{"formula": "cubic Y3LuPt4Sb4", "sg": "P-43m", "xc": "DFT (PBEsol)", "D_calc [g/cm3]": 10.29, "average nearest-neighbor distance [Å]": 2.809, "a-axis length [Å]": 6.510, "mean Y–neighbor distance (4 nearest neighbors) [Å]": 2.828, "mean Lu–neighbor distance (4 nearest neighbors) [Å]": 2.790}
{"formula": "rhombohedral Sr2N", "sg": "R-3m", "xc": "r2SCAN meta-GGA", "D_calc [g/cm3]": 3.516, "average nearest-neighbor distance [Å]": 2.600, "a-axis length [Å]": 3.835, "c-axis length [Å]": 21.05, "average Sr-site bond length (3 nearest neighbors) [Å]": 2.600, "measured": "density = 3.547 g/cm³ (X-ray), a = 3.85 Å"}